DFT results

formula & space group & system & theory & remark & volume [Å³/atom] & experiment \\
\hline
cubic AlF$_6$Y & Fm$\bar{3}$m & - & PBEsol & - & 15.7 & - \\
In5PSb4 & R3m & - & PBEsol & - & 32.7 & - \\
Ba2CuO2F2 & I4/mmm & - & r2SCAN+D3(BJ) & - & 15.8 & - \\
tetragonal HfPd$_2$Pt & P4/mmm & - & HSE06 & - & 15.9 & - \\
hexagonal titanium nickel tin & P6$_3$/mmc & - & r²SCAN & - & 15.7 & TiNiSn (F-43m): volume = 17.47 Å³/atom (diffraction) \\
monoclinic Si$_6$TiVZr & Cm & - & PET-OMAD-S (machine-learned potential) & doubtful: it relaxed to a cell whose proportions differ from the given one's by over 8% & 14.3 & - \\
Hf3ZrGe4Sb4 & I4mm & at 4 GPa & HISS & - & 19.8 & - \\
cubic Cu$_2$Si & Fm$\bar{3}$m & - & r2SCAN-L & - & 14.0 & - \\
orthorhombic AgAu & Pmmn & - & EAM (force field) & - & 16.9 & - \\
AgSbSn2 & P4/mmm & - & HSE06 & - & 24.7 & - \\
cubic F$_6$HfV & Fm$\bar{3}$m & - & SCAN+rVV10 & - & 16.4 & volume = 16.25 Å³/atom (diffraction) \\
IrAl4 & R-3m & - & HISS & - & 15.1 & - \\